tetragonal ordered TaSi1.5Ge0.5C2 (space group I-4m2) was studied in MACE-MPA-0 (machine-learned potential), where its G_Hill equals 35.31 GPa, its modulus of elasticity (Hill average) equals 96.84 GPa, its elastic constant C11 equals 192.4 GPa, its elastic constant C12 equals 61.89 GPa, its elastic constant C13 equals 105.8 GPa and its elastic constant C33 equals 211.3 GPa. cubic AuCdSn (space group F-43m) was studied in DFT-HSE06, where its E_form equals -0.19 eV/atom. Within PET-OMat-S (machine-learned potential), TaWZr2C4 (space group Pmm2) is found to have a G_Hill of 76.31 GPa, a modulus of elasticity (Hill average) of 206.4 GPa, a Poisson's ratio (Voigt–Reuss–Hill average) of 0.352, a polycrystalline P-wave velocity of 5.745 km s⁻¹, a transverse sound velocity v_t of the polycrystalline aggregate of 2.743 km s⁻¹ and an elastic-constant Debye temperature T_D of 399.2 K. monoclinic AgInO8S2 (space group C2/m) was studied in DFT-HSE06, where its E_form equals -1.36 eV/atom. Within DFT-PBEsol, monoclinic KNa2OPS3 (space group Cm) is found to have a volume of 21.7 Å^3/atom. triclinic BrCl2H3I3K3 (space group P1) was studied in DFT-PBEsol, where its theoretical bandgap equals 4.03 eV. Within DFT-PBEsol, monoclinic AgCu2Pt (space group P2/m) is found to have a lowest q = 0 optical phonon frequency ν_opt (minus sign if imaginary) of 59.78 cm^-1, an electron-phonon interaction constant lambda of 0.133 and an electronic mean free path at room temperature of 28.92 nm. Within DFT-r2SCAN, orthorhombic CsH2I (space group Pmmn) (remark: without LO-TO splitting) is found to have a top zone-centre optical mode of 4346 cm^-1. triclinic ordered ZnSi0.75Ge0.25N2 (space group P1) (pressurized to 3 GPa) was studied in DFT-r2SCAN, where its maximum distance from Si to its first-shell neighbors equals 1.753 angstrom and its (V − V_0)/V_0 equals -1.397 %. Within DFT-PBEsol, monoclinic Ge4MgO9 (space group C2) is found to have a volume of 11.5 Å^3/atom. rhombohedral In2N5Sc2Y (space group R3m) was studied in DFT-r2SCAN, where its lowest q = 0 optical phonon frequency ν_opt (minus sign if imaginary) equals 80.55 cm^-1. HfHgSe2 (space group P3m1) was studied in WC, where its average electron effective mass equals 0.38 m_e. orthorhombic PbS2SeSn2 (space group Cmc2_1) was studied in DFT-PBEsol, where its volume equals 25.9 Å^3/atom. Within DFT-HSE06, monoclinic Cu2HgSeSiTe3 (space group Cm) (-2.4% [100] uniaxial strain) is found to have a theoretical bandgap of 0.88 eV. tetragonal CaSnTe2 (space group P4/mmm) was studied in DFT-r2SCAN, where its volume equals 32.6 Å^3/atom. When Cr3Si (Pm-3n) is measured, the volume is 11.81 Å³/atom (diffraction). A15 Cr3Si was studied in SCAN, where its volume equals 11.1 Å^3/atom. Cs2Ac2SeS3 (space group Pm) was studied in DFT-PBEsol, where its volume equals 34.7 Å^3/atom. In experiments on unstrained TeZn (cubic, F-43m), the band gap is 2.25 eV (300 K). Within revTPSS, cubic TeZn (space group F-43m) (+1.2% [001] uniaxial strain) is found to have a theoretical lowest direct bandgap of 1.496 eV. Within rev-vdW-DF2, trigonal H6KNaRbRh (space group P3m1) is found to have an average electron effective mass of 0.85 m_e. Within DFT-HSE06, rhombohedral Ga3In4P7 (space group R3m) (at the lattice parameters of In4Ga3As7) is found to have a theoretical lowest direct bandgap of 0.874 eV. Within DFT-HSE06, rhombohedral HLuO (space group R-3m) is found to have a theoretical bandgap of 4.00 eV. Within rSCAN, trigonal C2N3Ta4V (space group P3m1) is found to have a D(E) averaged from about 0.2 eV below to about 0.2 eV above E_F of 0.471 states/eV per atom. cubic Au3Cu (space group Pm-3m) (-1% (110) biaxial strain) was studied in DFT-r2SCAN, where its strain energy equals 1.549 meV atom⁻¹ and its average in-plane stress (σ_xx + σ_yy)/2 (tensile > 0) equals -1.501 GPa. Within r2SCAN+D3(BJ), rhombohedral S2Se4Zr3 (space group R3) is found to have an average electron effective mass of 0.58 m_e. tetragonal CS3Sc4 (space group I4/mmm) was studied in PET-OMAD-S (machine-learned potential), where its elastic constant C44 equals 50.88 GPa, its Poisson's ratio (Voigt–Reuss–Hill average) equals 0.223, its polycrystalline P-wave velocity equals 7.335 km s⁻¹, its transverse sound velocity v_t of the polycrystalline aggregate equals 4.380 km s⁻¹ and its elastic-constant Debye temperature T_D equals 572.6 K. cubic LiPbRhZr (space group F-43m) was studied in BLYP, where its Poisson's ratio (Voigt–Reuss–Hill average) equals 0.325, its polycrystalline P-wave velocity equals 4.073 km s⁻¹, its transverse sound velocity v_t of the polycrystalline aggregate equals 2.073 km s⁻¹ and its elastic-constant Debye temperature T_D equals 261.2 K. Within DFT-PBEsol, trigonal AlAs4Sb3 (space group P3m1) is found to have an E_form of 0.08 eV/atom. monoclinic HLiSe (space group Cc) was studied in optB88-vdW, where its volume equals 18.2 Å^3/atom. Within DFT-PBEsol, Z-phase CrNTa (space group P4/nmm) ((001) in-plane biaxial strain of +1.5%, no out-of-plane cell relaxation) is found to have a D(E) averaged from about 0.2 eV below to about 0.2 eV above E_F of 0.382 states/eV per atom, a strain energy of 13.01 meV atom⁻¹ and an average in-plane stress (σ_xx + σ_yy)/2 (tensile > 0) of 12.10 GPa. Within TM, orthorhombic BPt (space group Pnma) is found to have a theoretical bandgap of 0.00 eV. Within PET-OMat-S (machine-learned potential), trigonal BGaP2 (space group P3m1) is found to have a volume of 16.0 Å^3/atom. Within DFT-r2SCAN, tetragonal CuOScTe (space group P4/nmm) is found to have an E_form of -1.86 eV/atom.